Simulation summary

Q: What does r2SCAN+U+rVV10 give for TiBr3 (P-1)?
A: The calculated smallest direct band-gap energy Eg,dir is 1.58 eV.

Task: estimate the HSE06 result for BaCN2 (I4/mcm).
Answer: calculated smallest direct band-gap energy Eg,dir 4.03 eV

Q: What does HSE06 give for Lu4O4TeSe (P2/m, #10)?
A: The calculated smallest direct band-gap energy Eg,dir is 1.96 eV.

Q: What does r2SCAN+U give for CuMnF4 (P-1, #2)?
A: The calculated smallest direct band-gap energy Eg,dir is 0.66 eV.

Task: estimate the HSE06 result for Li2YAgP2 (P3m1).
Answer: calculated smallest direct band-gap energy Eg,dir 1.92 eV

Q: What does HSE06 give for Na2CdS2 (P2/m)?
A: The calculated smallest direct band-gap energy Eg,dir is 2.52 eV.

Q: What does HSE06 give for Rb2KWO3F3 (Fmm2, #42)?
A: The calculated smallest direct band-gap energy Eg,dir is 5.05 eV.

Q: What does HSE06 give for mercury(II) hexafluorosilicate (R-3, #148)?
A: The calculated smallest direct band-gap energy Eg,dir is 5.54 eV.

When AgI (P63mc) is measured, the band gap is 2.8 eV. When AgI (β) is measured, the density is 5.67 g/cm³ (β form or βγ mixture at ordinary temperature).
Task: estimate the HSEsol result for silver iodide (Cm, #8).
Answer: calculated smallest direct band-gap energy Eg,dir 1.42 eV and mass density 5.83 g/cm^3

Task: estimate the r2SCAN result for Cs2Tc(PO4)2 (P-3, #147).
Answer: calculated smallest direct band-gap energy Eg,dir 2.14 eV

Experimentally, SnO (P4/nmm) has a smallest direct gap of 2.27 eV.
Task: estimate the HSE06 result for tin monoxide (Cmce, #64).
Answer: calculated smallest direct band-gap energy Eg,dir 2.40 eV

Q: What does HSE06 give for HgBe3Te4 (I-42m)?
A: The calculated smallest direct band-gap energy Eg,dir is 2.32 eV, the mass density is 6.11 g/cm^3 and the signed distance to the hull of all other phases (positive above) is 39 meV atom⁻¹.

Q: What does HSE06 give for RbAuSe (Pmma, #51)?
A: The calculated smallest direct band-gap energy Eg,dir is 2.04 eV.

Task: estimate the r2SCAN result for NaCaZr2F11 (Cm, #8).
Answer: calculated smallest direct band-gap energy Eg,dir 7.12 eV

Task: estimate the r2SCAN+rVV10 result for Na4CuO4 (I4/m, #87).
Answer: calculated smallest direct band-gap energy Eg,dir 0.21 eV

Task: estimate the HSE06 result for SrCdBiH (P3m1, #156).
Answer: calculated smallest direct band-gap energy Eg,dir 1.01 eV

Task: estimate the HSE06 result for Ra2AuBi (Fm-3m, #225).
Answer: calculated smallest direct band-gap energy Eg,dir 1.16 eV

Task: estimate the HSE06 result for TlLuF6 (R-3, #148).
Answer: calculated smallest direct band-gap energy Eg,dir 6.28 eV

Q: What does HSE06 give for LaAgTiO4 (P4/nmm, #129)?
A: The calculated smallest direct band-gap energy Eg,dir is 3.13 eV, the mass density is 6.37 g/cm^3 and the signed distance to the hull of all other phases (positive above) is 78 meV atom⁻¹.

Task: estimate the r2SCAN result for NaCrO2 (Fd-3m).
Answer: calculated smallest direct band-gap energy Eg,dir 2.91 eV

Task: estimate the HSE06 result for CsBe3SeI5 (P21, #4).
Answer: calculated smallest direct band-gap energy Eg,dir 4.45 eV

When FeO(OH) (goethite, Pnma) is measured, the density is 4.3 g/cm³ (specific gravity).
Task: estimate the HSE06 result for epsilon-iron oxyhydroxide.
Answer: calculated smallest direct band-gap energy Eg,dir 3.27 eV and mass density 4.44 g/cm^3

Q: What does r2SCAN give for Na2B2Te3O13 (P1, #1)?
A: The calculated smallest direct band-gap energy Eg,dir is 2.41 eV.

Q: What does HSE06 give for LuBiSe3 (C2/m, #12)?
A: The calculated smallest direct band-gap energy Eg,dir is 1.97 eV.